First-principles data

cubic Fe5Al8 in I-43m, Au_Al (12-fold site), 1 in 16 by HSE12 (remark: doubtful) => total spin moment ms of the cell 21.61 Bohr magnetons
21R-SiC, Mn_Si (site 1 of 7), 14.3% Mn by AM05 (remark: doubtful: the moment doesn't fit the electron count, so bands are partly filled on this k-mesh) => total spin moment ms of the cell 2.044 Bohr magnetons, maximum atom-resolved spin moment 2.088 Bohr magnetons
(110) tetragonal MoIr2Al surface in P4/mmm, 8.0 Å film by MS-PBEl => work function Φ 4.8 eV
(110) monoclinic Ba3Pd2Ge4 surface in C2/m, 11.9 Å film by r2SCAN => surface energy σ 0.8 J/m²
(11-20) rhombohedral La2BiTe surface in R-3m, 9.2 Å film by r2SCAN => surface energy σ 0.9 J/m²
Rb4OBr2 in I4/mmm by PBEsol => mean atomic volume 36 Å³ per atom [experimental value: volume 36.52 Å³/atom (diffraction)]
Au4In3Sb in Pmm2, Ag substituting for Au (next to 2 Au, 3 In and 4 Sb), 1 in 16 by r²SCAN+SOC => DOS within ~0.4 eV of EF 0.324 states/eV per atom
L12 Ni3Sn, Ge_Sn, 1 in 8 by LDA => DOS within ~0.4 eV of EF 0.874 states/eV per atom